Calculated properties

| crystal | symmetry | case | functional | remark | result | lab value |
|---|---|---|---|---|---|---|
| ScTiSnN | P6$_{3}$mc, No. 186 | - | mBEEF | - | density of states N(E) averaged over approximately E$_{F}$ ± 0.2 eV 0.475 states/eV per atom | - |
| Mo$_{2}$CuAl | P4/mmm, No. 123 | lattice fixed to that of Ti$_{2}$CuAl | LDA | - | density of states N(E) averaged over approximately E$_{F}$ ± 0.2 eV 0.508 states/eV per atom; average band velocity magnitude at E$_{F}$ 5.211 10⁵ m/s | - |
| Ti$_{4}$AuGaC$_{2}$ | P-6m2, No. 187 | - | LDA (VWN) | doubtful: the average over energy may be far from the value at the Fermi level itself, and can even change the other way | density of states N(E) averaged over approximately E$_{F}$ ± 0.2 eV 0.653 states/eV per atom | - |
| MgSnZn$_{2}$Te$_{4}$ | C2/m, No. 12 | - | PBEsol | - | density of states N(E) averaged over approximately E$_{F}$ ± 0.2 eV 0.155 states/eV per atom; shear modulus (VRH average) 26.65 GPa; Hill Young's modulus E$_{H}$ 68.95 GPa; Poisson's ratio from the Hill-averaged bulk and shear moduli 0.294; aggregate compressional wave velocity V$_{P}$ 3.768 km/s; isotropic aggregate V$_{S}$ 2.036 km/s | - |
| Zr3Ga | Pm-3n | - | LDA | - | density of states N(E) averaged over approximately E$_{F}$ ± 0.2 eV 1.083 states/eV per atom | - |
| MgPd$_{3}$Ag$_{2}$ | P-3m1, No. 164 | - | PBEsol | - | density of states N(E) averaged over approximately E$_{F}$ ± 0.2 eV 0.206 states/eV per atom | - |
| Ta$_{3}$Nb$_{4}$ | I4/mmm, No. 139 | ε$_{biax}$ = -0.75% in the (110) plane | optB86b-vdW | - | density of states N(E) averaged over approximately E$_{F}$ ± 0.2 eV 1.510 states/eV per atom | - |
| YGaO2Te | P4mm | - | r2SCAN | - | density of states N(E) averaged over approximately E$_{F}$ ± 0.2 eV 0.088 states/eV per atom | - |
| TaW3Nb2 | Cmm2 | on the lattice of TaW3Mo2 | LDA (VWN) | - | density of states N(E) averaged over approximately E$_{F}$ ± 0.2 eV 0.632 states/eV per atom | - |
| Au2AgPdIn2 | No. 5 | - | r2SCAN | doubtful: the cells may differ in a second way, such as a distortion that only some of them made, so their differences needn't come from the stated change | density of states N(E) averaged over approximately E$_{F}$ ± 0.2 eV 0.270 states/eV per atom; shear modulus (VRH average) 20.40 GPa; Hill Young's modulus E$_{H}$ 57.61 GPa | - |
| CoNi$_{5}$ | P4/mmm, No. 123 | under uniaxial strain of +0.8% in the [110] direction | r2SCAN+rVV10 | - | density of states N(E) averaged over approximately E$_{F}$ ± 0.2 eV 1.066 states/eV per atom; near-E$_{F}$ spin polarization -75.47 %; maximum site-projected spin moment 1.986 Bohr magnetons | - |
| TiWCu | P4/nmm, No. 129 | biaxially strained by +3.6% in the (110) plane, cell otherwise fixed | BEEF-vdW | - | density of states N(E) averaged over approximately E$_{F}$ ± 0.2 eV 0.580 states/eV per atom; strain energy E$_{s}$ 42.42 meV per atom; mean in-plane stress σ$_{∥}$ (positive = tensile) 11.61 GPa | - |
| Al$_{3}$Zr | P4/mmm, No. 123 | lattice fixed to that of Mg$_{3}$Zr | WC | - | density of states N(E) averaged over approximately E$_{F}$ ± 0.2 eV 0.834 states/eV per atom; average band velocity magnitude at E$_{F}$ 4.071 10⁵ m/s | - |
| Nb$_{2}$MnRu | Fm-3m, No. 225 | - | PBEsol | doubtful | density of states N(E) averaged over approximately E$_{F}$ ± 0.2 eV 0.998 states/eV per atom | - |
| YPd | Cmcm, No. 63 | under uniaxial strain of +2.4% in the [010] direction | WC | - | density of states N(E) averaged over approximately E$_{F}$ ± 0.2 eV 0.708 states/eV per atom; average band velocity magnitude at E$_{F}$ 4.658 10⁵ m/s | - |
| ScPt$_{5}$Si | P4/mmm, No. 123 | - | PBEsol | - | density of states N(E) averaged over approximately E$_{F}$ ± 0.2 eV 0.366 states/eV per atom; shear modulus (VRH average) 97.67 GPa; Hill Young's modulus E$_{H}$ 256.6 GPa; C11 336.9 GPa; C12 198.8 GPa; C13 160.2 GPa | - |
| NiAuIn | Imma, No. 74 | under uniaxial strain of +3% in the [010] direction | HSE06 | - | density of states N(E) averaged over approximately E$_{F}$ ± 0.2 eV 0.312 states/eV per atom; strain energy E$_{s}$ 3.851 meV per atom; stress along the uniaxial loading direction (positive for tension) 2.247 GPa | - |
| TiNb$_{2}$V | F-43m, No. 216 | - | AM05 | - | density of states N(E) averaged over approximately E$_{F}$ ± 0.2 eV 1.906 states/eV per atom; average band velocity magnitude at E$_{F}$ 3.544 10⁵ m/s | - |
| WNi2Al | P63/mmc | - | SCAN | - | density of states N(E) averaged over approximately E$_{F}$ ± 0.2 eV 0.673 states/eV per atom | - |
| Ag2SnSTe2 | P3m1 | - | HSE06 | - | density of states N(E) averaged over approximately E$_{F}$ ± 0.2 eV 0.475 states/eV per atom | - |
| Zr$_{3}$Pt | Pm-3n, No. 223 | - | HSE03 | doubtful: the average over energy may be far from the value at the Fermi level itself, and can even change the other way | density of states N(E) averaged over approximately E$_{F}$ ± 0.2 eV 0.949 states/eV per atom | - |
| TiW | P4/nmm | - | LDA | - | density of states N(E) averaged over approximately E$_{F}$ ± 0.2 eV 1.444 states/eV per atom; average band velocity magnitude at E$_{F}$ 3.390 10⁵ m/s | - |
| ScZrSi$_{2}$As$_{2}$ | P4mm, No. 99 | - | WC | - | density of states N(E) averaged over approximately E$_{F}$ ± 0.2 eV 0.522 states/eV per atom | - |
| Zr$_{3}$RuAl$_{3}$Sn$_{2}$ | P-62m, No. 189 | - | PBEsol | - | density of states N(E) averaged over approximately E$_{F}$ ± 0.2 eV 0.620 states/eV per atom; shear modulus (VRH average) 52.92 GPa; Hill Young's modulus E$_{H}$ 137.6 GPa; C11 156.6 GPa; C12 89.04 GPa; C13 86.11 GPa | - |
| Sc$_{3}$C | P6$_{3}$/mcm, No. 193 | - | r2SCAN | - | density of states N(E) averaged over approximately E$_{F}$ ± 0.2 eV 1.481 states/eV per atom | - |
| Au$_{3}$Li | Pm-3m, No. 221 | lattice fixed to that of Au$_{3}$Cu | PBEsol | - | density of states N(E) averaged over approximately E$_{F}$ ± 0.2 eV 0.305 states/eV per atom; average band velocity magnitude at E$_{F}$ 7.307 10⁵ m/s; direction-averaged Drude plasma frequency 6.090 eV; (ρλ)_avg over directions 13.29 10⁻¹⁶ Ω m² | - |
| InAu2Bi | Pm | at 8 GPa | LDA | - | density of states N(E) averaged over approximately E$_{F}$ ± 0.2 eV 0.370 states/eV per atom; average band velocity magnitude at E$_{F}$ 9.772 10⁵ m/s | - |
| Cs$_{2}$SrPbBi$_{2}$ | P-4m2, No. 115 | - | HSE12 | - | density of states N(E) averaged over approximately E$_{F}$ ± 0.2 eV 0.197 states/eV per atom; shear modulus (VRH average) 4.55 GPa; Hill Young's modulus E$_{H}$ 12.42 GPa; C11 23.66 GPa; C12 11.07 GPa; C13 12.09 GPa | - |
| ZnRhF$_{6}$ | R-3, No. 148 | - | OFR2 | - | density of states N(E) averaged over approximately E$_{F}$ ± 0.2 eV 0.747 states/eV per atom; near-E$_{F}$ spin polarization -94.69 %; maximum site-projected spin moment 0.656 Bohr magnetons | - |
| Ca$_{2}$VO$_{4}$ | I4/mmm, No. 139 | lattice fixed to that of Sr$_{2}$VO$_{4}$ | PBEsol | - | density of states N(E) averaged over approximately E$_{F}$ ± 0.2 eV 0.320 states/eV per atom; near-E$_{F}$ spin polarization 85.06 %; maximum site-projected spin moment 0.661 Bohr magnetons | - |
| Sc3NiCu2 | P4/mmm | - | MGGAC | - | density of states N(E) averaged over approximately E$_{F}$ ± 0.2 eV 0.660 states/eV per atom | - |
| YMn2Ge2 | No. 139 | - | HISS | - | density of states N(E) averaged over approximately E$_{F}$ ± 0.2 eV 0.216 states/eV per atom; near-E$_{F}$ spin polarization -26.97 %; maximum site-projected spin moment 4.273 Bohr magnetons | ordered moment = 2.23 μB (for Mn, 2 K, neutron powder diffraction) |